Sr2SO5 [C2/m] | DFT-PBEsol | calculated smallest direct gap: 3.088 eV
yttrium [Im-3m], under 6 GPa pressure | PET-MAD-S 1.6 (machine-learned potential) | volume: 29 Å³/atom; vs lab value: Y (P63/mmc) at ambient pressure: volume 33.79 Å³/atom (diffraction)
strontium lead hafnium oxide (SrPbHf2O6) [Fm-3m], lattice fixed to that of SrCaHf2O6 | SCAN (remark: doubtful) | hole mass (harmonic mean over directions): 1.471 m_e
SrPbAsI [Pmm2], under 1.5 GPa pressure | DFT-PBEsol | lattice constant a: 4.211 Å | lattice constant b: 4.957 Å | lattice constant c: 7.985 Å | density: 4.947 g/cm³ | mean distance to the nearest neighbour: 2.888 Å | shortest distance from I to its first shell of neighbours: 3.137 Å
barium oxide [P4/nmm], lattice fixed to that of PbO | DFT (LDA) | calculated smallest direct gap: 2.259 eV; vs lab value: unstrained BaO (NaCl type, Fm-3m): smallest direct gap 3.98 eV (single crystal, 2 K, direct gap at X point)
zirconium titanate [C2/m] | MACE-MPA-0 (machine-learned potential) | volume: 14 Å³/atom
TaCoAl2 [Fmmm], +0.8% uniaxial strain along [010] | DFT-PBEsol | calculated band gap: 0.0 eV
BiSb3Te6 [R3m], +0.5% uniaxial strain along [1-100] | PBE+D3(BJ) | volume: 32 Å³/atom
ZrSn4S10 [P-3m1], -1.6% biaxial strain in the (0001) plane | HSE06@PBE | calculated band gap: 1.8 eV
cadmium zinc sulfide (CdZnS2) [P3m1], under biaxial strain of +1% in the (0001) plane, other dimensions fixed | DFT-PBEsol (remark: doubtful) | mean electronic relative permittivity: 6.260 | long-wavelength refractive index (mean over directions): 2.502
cobalt nickel tungsten oxide (CoNi2WO6) [R3] | DFT-PBE | volume: 10 Å³/atom
Re6SiGeC2 [P4/mmm] | PET-OMat-S (machine-learned potential) | lowest optical phonon at the zone centre (negative if imaginary): -141.6 cm⁻¹
hafnium zirconium aluminum nitride (HfZr2AlN4) [Pmm2] | DFT-r2SCAN | density: 8.275 g/cm³ | mean distance to the nearest neighbour: 2.161 Å | lattice constant a: 3.105 Å | lattice constant b: 4.478 Å | lattice constant c: 6.409 Å | mean distance from the Al site to its 6 nearest neighbours: 2.129 Å
lanthanum gold silicide (LaAu2Si2) [I4/mmm], biaxial ε_∥ = -1.5%, (001) plane | DFT-r2SCAN | density of states within about 0.2 eV of the Fermi level: 0.246 states/eV per atom | energy relative to the unstrained cell: 4.706 meV/atom | mean in-plane stress, positive in tension: -2.642 GPa
SnGeSi2O8 [Pm], biaxial ε_∥ = +1.5%, (001) plane | HSE06@PBE | calculated band gap: 4.0 eV
yttrium titanium oxide (Y3TiO6) [P-62m], biaxial ε_∥ = -1%, (0001) plane | DFT-r2SCAN | calculated band gap: 0.0 eV
NaBi intermetallic [P4/mmm] | DFT-PBEsol | volume: 28 Å³/atom
Ga4TeSe2S [P3m1] | HSE06@PBE | calculated smallest direct gap: 1.004 eV
iridium tungsten oxide (IrWO5) [Amm2] | DFT-r2SCAN | volume: 13 Å³/atom
tin silicide (SnSi7) [P3m1], lattice fixed to that of GeSi7 | DFT-PBEsol | mean distance to the nearest neighbour: 2.336 Å | mean distance from the Sn site to its 4 nearest neighbours: 2.482 Å
Ga2AlAs2Sb [Imm2] | DFT (LDA) (remark: without LO-TO splitting) | top optical phonon: 363 cm-1
TaCu [P4/mmm] | DFT-PBE | energy of formation: 0.1 eV/atom
SrHfSb2Te2 [P4mm] | DFT-PBE | elastic constant C44: 20.77 GPa | Poisson's ratio (Hill average): 0.281 | longitudinal speed of sound in a polycrystal: 3.472 km/s | transverse speed of sound in a polycrystal: 1.916 km/s | elastic Debye temperature: 207.1 K
YFeTeO6 [P-31c] | PBE+U | net moment: 0.6 μB/atom
tin ditelluride [Fd-3m] | PET-OMAD-S (machine-learned potential) (remark: without LO-TO splitting) | top optical phonon: 142 cm-1
yttrium scandium indium nitride (YSc3InN5) [R3m] | DFT (LDA) | energy of formation: -1.8 eV/atom
Cd2SeTe [P-4m2] | DFT (LDA) | lowest optical phonon at the zone centre (negative if imaginary): 36.16 cm⁻¹
scandium indium nitride (Sc6InN7) [Immm], -3% uniaxial deformation along [010] | DFT-PBE (remark: doubtful: the gap is so narrow that the bands may be inverted) | hole mass (harmonic mean over directions): 0.416 m_e
Cd4Hg2SSe5 [P3m1], +0.8% biaxial strain in the (11-20) plane | Stillinger-Weber (force field) | volume: 28 Å³/atom
silver lithium sulfide (Ag3LiS2) [Ibam], -0.75% uniaxial deformation along [100] | DFT-PBEsol | volume: 21 Å³/atom
Al2SbBi [R3m] | r²SCAN+SOC | calculated band gap: 0.4 eV
Zn2SSe [R-3m] | vdW-DF | lowest optical phonon at the zone centre (negative if imaginary): -96.08 cm⁻¹